Simulation summary

BEEF-vdW predicts that tetragonal RuCrNbTa in P4mm has an electronic density of states near the Fermi level (within about 0.2 eV) of 0.429 states/eV per atom and a mean magnitude of the group velocity on the Fermi surface of 3.620 10⁵ m/s.

MN12-SX predicts that tetragonal Be<sub>2</sub>BaPAs in I4mm has a computed bandgap energy of 0.46 eV.

DFT (PBEsol) gives monoclinic zinc hexafluorotitanate in C2/m (remark: doubtful) an electron effective mass of 8.16 mₑ.

DD-RSH-CAM predicts that tetragonal potassium tetrafluorogallate in P4/mmm has a computed smallest valence-to-conduction band gap at the same k-point of 12.72 eV.

DFT (PBEsol) gives Ga2Al2AsSb3 in Cm a V/N of 27.2 A^3/atom.

HISS gives rhombohedral Al<sub>3</sub>ZnSc<sub>2</sub> in R-3m a lowest ω<sub>opt</sub>(Γ) (< 0 if imaginary) of 127.2 cm-1.

hybrid DFT (HSE06) predicts that monoclinic ordered Zn<sub>0.5</sub>Cd<sub>0.5</sub>P<sub>2</sub> in Pc (remark: doubtful: it includes the strain energy of another functional's geometry) has a mixing energy relative to CdP<sub>2</sub> and ZnP<sub>2</sub> in the Pna21 structure of 14.16 meV/atom.

DFT (r2SCAN) predicts that rhombohedral Zn<sub>2</sub>Hg<sub>2</sub>CdTe<sub>5</sub> in R3m has an electron effective mass of 0.04 mₑ.

PBEsol+DMFT predicts that tetragonal CoMnSi<sub>4</sub> in P4/mmm has a computed bandgap energy of 0.00 eV.

HSEsol gives RuTe2 in Pa-3 a computed smallest valence-to-conduction band gap at the same k-point of 0.983 eV.

DFT (r2SCAN) gives MgO in P3m1 (+1.2% shear strain between [1-100] and [11-20]) a strain energy of 0.257 meV/atom and a shear stress τ of 0.580 GPa.

r²SCAN+SOC gives tetragonal Ga<sub>4</sub>AgZnRh<sub>6</sub> in I4/mmm a heat of formation of -0.56 eV per atom.

DFT (r2SCAN) predicts that tetragonal Ba<sub>4</sub>PBiO in I4mm (remark: without LO-TO splitting) has an ω<sub>max</sub>(Γ) of 282 cm-1.

DFT (r2SCAN) predicts that Ta2Ru in I4/mmm has an elastic constant C<sub>13</sub> of 183.6 GPa, an elastic constant C<sub>33</sub> of 356.9 GPa, an elastic constant C<sub>44</sub> of 112.8 GPa, a Poisson's ratio (Voigt–Reuss–Hill average) of 0.351, an isotropic aggregate V<sub>P</sub> of 4.837 km s⁻¹ and a transverse elastic wave velocity in the polycrystal of 2.320 km s⁻¹.

AM05 gives trigonal BiZnCsF<sub>6</sub> in P312 a computed bandgap energy of 4.56 eV.

DFT (r2SCAN) gives Zn3AsClI2 in Pm a heat of formation of -0.73 eV per atom.

hybrid DFT (HSE06) gives MoSi2-type AlAu<sub>2</sub> in I4/mmm a V/N of 16.4 A^3/atom.

DFT (r2SCAN) gives BaCuAgSnGe in Imm2 a lowest ω<sub>opt</sub>(Γ) (< 0 if imaginary) of 26.29 cm-1.

DFT (PBEsol) predicts that tetragonal GaAuSe<sub>2</sub> in P4<sub>2</sub>/m (under biaxial strain of -1% in the (110) plane) (remark: without LO-TO splitting) has an ω<sub>max</sub>(Γ) of 281 cm-1.

DFT (PBEsol) gives trigonal La<sub>3</sub>As<sub>2</sub>P in P-3m1 (remark: without LO-TO splitting) an ω<sub>max</sub>(Γ) of 245 cm-1.

PET-MAD-S 1.6+D3(BJ) (machine-learned potential) predicts that cubic ordered GaSb<sub>0.875</sub>As<sub>0.125</sub> in F-43m has a mixing energy relative to GaAs and GaSb in the F-43m structure of 11.92 meV/atom.

hybrid DFT (HSE06) predicts that tetragonal ZnAg<sub>2</sub>Sc<sub>3</sub> in P4/mmm (remark: without LO-TO splitting) has an ω<sub>max</sub>(Γ) of 200 cm-1.

DFT (PBEsol) predicts that trigonal V<sub>5</sub>ZrN<sub>6</sub> in P-3m1 has a heat of formation of -1.24 eV per atom.

SevenNet-0 (machine-learned potential) gives orthorhombic InCuNi<sub>2</sub> in Pmmm a θ<sub>D</sub> from the mean sound velocity of 254.5 K.

hybrid DFT (HSE06) predicts that rhombohedral calcium metagermanate in R-3 has a computed bandgap energy of 5.83 eV.

DFT-LDA predicts that CO2 in R-3c (at 3 GPa) (remark: without LO-TO splitting) has an ω<sub>max</sub>(Γ) of 2443 cm-1. Experimentally, CO2 (alpha-CO2 (cubic), Pa-3) has a highest zone-centre phonon of 2344 cm⁻¹ (film, 65 K, infrared transmission spectroscopy).

hybrid DFT (HSE06) gives rhombohedral RhNiF<sub>6</sub> in R-3 a computed bandgap energy of 2.02 eV.

BEEF-vdW gives hexagonal barium disilicide in P6/mmm (under uniaxial strain of -0.5% in the [11-20] direction) a V/N of 25.3 A^3/atom. In experiments on unstrained BaSi2 (P6/mmm), the volume is 26.87 Å³/atom (diffraction).

DFT (PBEsol) gives Au2GeSiS4 in Fmm2 (on the lattice of Ag2GeSiS4) (remark: without LO-TO splitting) an ω<sub>max</sub>(Γ) of 487 cm-1.

SevenNet-0 (machine-learned potential) predicts that orthorhombic SnAg<sub>2</sub>BaO<sub>4</sub> in I222 (remark: without LO-TO splitting) has an ω<sub>max</sub>(Γ) of 535 cm-1.

DFT (r2SCAN) predicts that TaHfVN3 in P-6 has an electronic density of states near the Fermi level (within about 0.2 eV) of 0.316 states/eV per atom, an unscreened plasma energy averaged over polarisation directions of 3.179 eV, a ħω_p,ab of 2.890 eV, a ħω_p,c of 3.689 eV, a bulk resistivity × MFP, directional mean of 19.91 10⁻¹⁶ Ω m² and a ρ<sub>0λ</sub> within the basal plane of 25.70 10⁻¹⁶ Ω m².

EAM (force field) predicts that L1₂-ordered AgPt<sub>3</sub> (under uniaxial strain of +1.6% in the [001] direction) has a V/N of 15.1 A^3/atom. In the lab, unstrained AgPt3 (Pm-3m) shows a volume of 14.83 Å³/atom (diffraction).